First-principles data

compound; symmetry; case; theory; remark; result; experiment
YAc3Be4O10; P1; -; r²SCAN; -; net magnetization 0.00 μB per atom; -
As3Ge3Rb; Pnma, #62; -; r²SCAN; -; "density 4.38 g/cm³; formation energy ΔEcp relative to the most competing phases 10 meV per atom; cohesive energy 3.25 eV per atom"; -
Mo2NO3; P2_1, #4; -; r²SCAN; -; "hyperbolic bandwidth 0.00 eV; chroma 7; CIE L* 62; red–green coordinate a* -6; color coordinate b* 3; minimum principal-axis plasma energy ħω_p,min 2.47 eV"; -
B4PrRe4; P4_2/n, #86; -; r²SCAN; -; "density 13.09 g/cm³; formation energy ΔEcp relative to the most competing phases 26 meV per atom; DOS(EF) 0.47 per eV per atom"; -
MnAs2; I212121; -; r²SCAN; -; "density 5.07 g/cm³; formation energy ΔEcp relative to the most competing phases 150 meV per atom; cohesive energy 3.14 eV per atom"; -
GeLi2Se4Zn; I-4, #82; -; PBEsol; -; net magnetization 0.00 μB per atom; -
In2N21P12; C2/m, #12; -; r²SCAN; -; net magnetization 0.00 μB per atom; -
AgGe2O12Sc2Sr2V; I4_1/acd, #142; -; r²SCAN; -; net magnetization 0.00 μB per atom; -
Cs8HgIn10; P4/nnc, #126; -; r²SCAN; -; "density 4.39 g/cm³; formation energy ΔEcp relative to the most competing phases 48 meV per atom; cohesive energy 1.82 eV per atom"; -
(010)-oriented B2H3NO3 surface; P2_1, #4; -; r2SCAN+rVV10; -; surface energy σ 0.17 J/m^2; -
MnO4Ti; Cmmm, #65; -; r2SCAN+U, with PBEsol+U's ε∞; -; "ω_max(Γ) with LO–TO splitting 801 1/cm; static birefringence 1.71"; -
Ca2SiO3(CN2); P-62m; -; PBE0; -; "high-frequency dielectric constant 2.77; wavenumber of the lowest optical phonon at the Γ point 101 1/cm; ω_max(Γ) with LO–TO splitting 2236 1/cm"; -
O6Pb2TiZr; P4mm, #99; -; r²SCAN; -; formation enthalpy -2.62 eV per atom; -
Sn3V2Zr3; P6_3/mcm, #193; -; r²SCAN; -; calculated energy band gap 0.00 eV; -
CoNiP4; P2_12_12, #18; -; PBEsol; -; "rigidity modulus 111 GPa; modulus of elasticity in tension 274 GPa"; -
Na2NiHfO4; P2/m; -; r2SCAN+U; -; volume per atom 11.3 Å^3/atom; -
AsB2P; P-4m2, #115; temperature: 300; r²SCAN; -; "max. principal κL (300 K, BTE, r2SCAN) 441.15 W m-1 K-1; r2SCAN-BTE orientationally averaged lattice thermal conductivity at 300 K in the isotopically pure limit 437.19 W m-1 K-1; four-phonon (4ph) share of scattering among the phonons responsible for heat transport at 300 K from the Peierls–Boltzmann equation in r2SCAN 4.4 %; cutoff MFP giving half of the total lattice thermal conductivity at 300 K by the BTE with the r2SCAN meta-GGA 750.1 nm; lattice thermal conductivity along the a axis at 300 K from the Boltzmann transport equation with r2SCAN 441.15 W m-1 K-1; b-axis lattice thermal conductivity at 300 K from the Boltzmann transport equation with r2SCAN 441.15 W m-1 K-1"; -
Fe2CoNi5; I4/mmm; (001) surface; r²SCAN; -; surface energy σ 2.66 J/m^2; -
(11-21)-oriented Al3Be4SiY4 surface; P-6m2, #187; -; r²SCAN; -; surface energy σ 1.51 J/m^2; -
tetragonal FOY; -; -; evGW0 from r2SCAN; -; minimum direct band gap (evGW0) 7.87 eV; FOY (R-3m): band gap = 7.2 eV (powder)
SeTe2; C2, #5; -; r2SCAN+rVV10; -; "density 5.90 g/cm³; formation energy ΔEcp relative to the most competing phases -9 meV per atom; cohesive energy 2.59 eV per atom"; -
BRe2; P6_3/mmc, #194; -; optB86b-vdW; -; volume per atom 12.0 Å^3/atom; -
FMg2N2V; P6_3/mmc, #194; -; r²SCAN; -; net magnetization 0.00 μB per atom; -
Hf6N7Nb; R-3, #148; -; r²SCAN; -; "phonon-limited resistivity at 300 K along the most conductive direction (r2SCAN) 37.46 μΩ-cm; resistivity anisotropy ρ_max/ρ_min (r2SCAN) 1.22; phonon-limited resistivity at 77 K from the Ziman formula (r2SCAN) 6.43 μΩ-cm; temperature coefficient of the phonon-limited resistivity at 300 K in r2SCAN 0.386 % per K; electron transport lifetime τtr at 300 K (Drude model, r2SCAN) 3.2 fs; intraband plasma energy at the r2SCAN level 6.21 eV"; -
(001)-oriented Si5TaW2 surface; P4/mmm, #123; -; r²SCAN; -; surface energy σ 1.50 J/m^2; -
La2O5Pd2; P4_2/m, #84; -; HSE06; -; volume per atom 14.0 Å^3/atom; volume = 14.05 Å³/atom (diffraction)
Al3GeMgN5; C222_1, #20; -; r²SCAN; -; volume per atom 10.9 Å^3/atom; -
Co2Fe3Se13; P2_1/m, #11; -; r²SCAN; -; calculated smallest direct gap 0.49 eV; -
S3SbSc; Pnma, #62; -; r2SCAN+rVV10; -; B0 16 GPa; -
Cr3O28Sb4Tm9; P2, #3; -; r2SCAN+U; "4f moments left out; the magnetic order is undecided"; net magnetization 0.20 μB per atom; -
(001)-oriented BrCuSeTe surface; P2_1/c, #14; -; r2SCAN+rVV10; -; surface energy σ 0.18 J/m^2; -
InNbRu2; Fm-3m, #225; temperature: 300; Boltzmann equation in PET-MAD, on a structure that the potential relaxed and DFT didn't; without scattering by electrons; "lattice thermal conductivity along the b axis at 300 K from the Boltzmann transport equation with a machine-learning potential 18.58 W m-1 K-1; MLIP-based BTE lattice thermal conductivity along c at 300 K 18.58 W m-1 K-1"; -